Calculated properties

LDA gives CoPt7Ni6 in C2/m an atomic volume of 12.6 Å³ per atom.

PET-OMat-S (machine-learned potential) gives Hf2MoTiO8 in P-4m2 (remark: without LO-TO splitting) a highest Γ-point phonon frequency of 665 1/cm.

PBEsol+D3 gives diindium sulfide in Pn-3m a density of states within about 0.2 eV of the Fermi energy of 1.140 states/eV per atom.

GFN1-xTB (tight binding) gives InGa3N3Sb in P3m1 (-2.4% biaxial strain in the (0001) plane) an elastic strain energy of 10.98 meV/atom and a ⟨σ_∥⟩ (tension positive) of -5.290 GPa.

As measured, unstrained TiO2 (anatase, I41/amd) has a band gap of 3.2 eV. PBE0 gives anatase titanium(IV) oxide (-1% biaxial strain in the (001) plane) a calculated VBM–CBM gap of 4.48 eV.

PET-OMat-S (machine-learned potential) gives KLaSn2O6 in Amm2 an atomic volume of 13.9 Å³ per atom.

PBE predicts that CoAgCu in P3m1 has a density of states within about 0.4 eV of the Fermi energy of 0.856 states/eV per atom and a highest spin magnetic moment among all atomic sites of 1.804 Bohr magnetons.

Experiment gives LaYO3 (Pnma) a static permittivity of 29 (film, La2O3 and Y2O3 combined 1:1). PBEsol gives LaYO3 in P3m1 (+3% uniaxial strain along [11-20]) a static ε_r of 22.2.

PBE predicts that BaSbBr in Fmmm has a heat of formation of -1.25 eV atom⁻¹.

PBE predicts that TiNbO4 in I-4m2 has a density of states within about 0.2 eV of the Fermi energy of 0.588 states/eV per atom, a spin polarisation of the electronic states near the Fermi level of 73.46 % and a highest spin magnetic moment among all atomic sites of 0.460 Bohr magnetons.

SevenNet-0+D3(BJ) (machine-learned potential) gives stannite-type Cu2CdSiTe4 (remark: without LO-TO splitting) a highest Γ-point phonon frequency of 322 1/cm.

r2SCAN predicts that cubic calcium ruthenium trioxide in Pm-3m has a net magnetic moment μ of 0.41 μ_B/atom.

PBE predicts that a two-dimensional (2D) nanosheet of CrFeBr6 (-1.6% biaxial strain in its plane) (remark: not the ground state) has a highest spin magnetic moment among all atomic sites of 3.792 Bohr magnetons, an elastic strain energy of 2.503 meV/atom and a mean normal membrane stress (tension positive) of -0.585 N/m.

When unstrained ZrO2 (P21/c) is measured, the band gap is 5.5 eV. PBE gives monoclinic ZrO2 in P21/c (-4.5% biaxial strain in the (001) plane) a calculated VBM–CBM gap of 4.01 eV.

LDA predicts that HfZr2SnO8 in I-4 (remark: doubtful: it includes the strain energy of another functional's geometry) has a heat of formation of -3.44 eV atom⁻¹.

As measured, unstrained PbSb2O6 (PbSb2O6 type, P-31m) has a = 5.3, c = 5.37 Å. r2SCAN predicts that rosiaite-type lead metaantimonate (+0.8% biaxial strain in the (10-10) plane) has a unit-cell edge length c of 5.452 Å, a ρ_calc of 6.785 g cm⁻³, a mean nearest-neighbour (NN) spacing of 2.062 Å, a minimum first-shell distance around Pb of 2.583 Å, a longest Pb bond length in the first coordination shell of 2.600 Å and a (10-10) out-of-plane strain of -0.582 %.

When unstrained InP (F-43m) is measured, the band gap is 1.34 eV (298 K). GLLB-SC predicts that zinc-blende InP in F-43m (+2% biaxial strain in the (001) plane, other dimensions held) has a calculated minimum direct band gap of 1.125 eV.

PBE predicts that InAlZnO4 in R3m has a wavenumber of the lowest-lying optical phonon at the Brillouin zone centre (negative if imaginary) of 92.23 1/cm.

PBE gives SnSiO4 in Cmmm (+0.5% biaxial strain in the (010) plane) an electron band mass of 0.25 m_0.

PBEsol gives MoNiP2 in P-3m1 (+0.8% biaxial strain in the (0001) plane) an atomic volume of 13.2 Å³ per atom.

PBE+rVV10L gives 3R-TaS2 in R3m a density of states within about 0.2 eV of the Fermi energy of 0.741 states/eV per atom and an average electron speed at the Fermi level of 2.704 10⁵ m/s.

CHGNet 0.3.0 (machine-learned potential) gives L10 PdPt a wavenumber of the lowest-lying optical phonon at the Brillouin zone centre (negative if imaginary) of 82.73 1/cm.

PBE+D3(BJ) predicts that BiSbSe2I2 in Pmn21 (-2.25% biaxial strain in the (010) plane, other dimensions held) has an elastic strain energy of 6.510 meV/atom and a ⟨σ_∥⟩ (tension positive) of -1.578 GPa.

HSE06 gives a two-dimensional (2D) nanosheet of moly disulfide (-2% uniaxial strain along a shortest lattice vector) an E_vac − E_CBM of 4.05 eV.

r2SCAN predicts that ordered Cd0.5Zn0.5Te in P3m1 has an electron band mass of 0.11 m_0.

In the lab, CrSi2 (hexagonal, P6222) at ambient pressure shows a density of 4980 kg/m³. In the lab, CrSi2 (γ hP9, P6222) at ambient pressure shows a = 4.42 Å. r2SCAN predicts that C40 chromium disilicide (at 1.5 GPa) has a lattice parameter along the a axis of 4.356 Å, a unit-cell edge length c of 6.303 Å, a ρ_calc of 5.202 g cm⁻³, a mean nearest-neighbour (NN) spacing of 2.448 Å, a minimum first-shell distance around Si of 2.447 Å and a longest Si bond length in the first coordination shell of 2.519 Å.

PBEsol gives Li2PbHfSe4 in Pmm2 (remark: doubtful) a direction-averaged hole mass m_h (harmonic mean) of 0.497 m_0.

PBEsol gives Mn2Fe2Co10NiPd in I4/mmm (-1% biaxial strain in the (001) plane) an atomic volume of 10.7 Å³ per atom.

PBEsol gives Ti6GaAs in P-6m2 (-1% biaxial strain in the (0001) plane) a lattice parameter along the a axis of 5.551 Å, a unit-cell edge length c of 4.591 Å, a ρ_calc of 5.854 g cm⁻³, a mean nearest-neighbour (NN) spacing of 2.743 Å, a minimum first-shell distance around Ga of 2.776 Å and a longest Ga bond length in the first coordination shell of 2.790 Å.

PBE gives Ta2NbC3 in I4/mmm (+4.5% shear strain between [100] and [001]) a mean nearest-neighbour (NN) spacing of 2.222 Å, a minimum first-shell distance around C of 2.207 Å and a longest C bond length in the first coordination shell of 2.270 Å.

PET-OMat-S (machine-learned potential) gives alpha-Ti in P63/mmc a wavenumber of the lowest-lying optical phonon at the Brillouin zone centre (negative if imaginary) of 154.4 1/cm.

r²SCAN+SOC predicts that IrNi2GeSi2 in Pmm2 (at 4 GPa) has a density of states within about 0.4 eV of the Fermi energy of 0.247 states/eV per atom.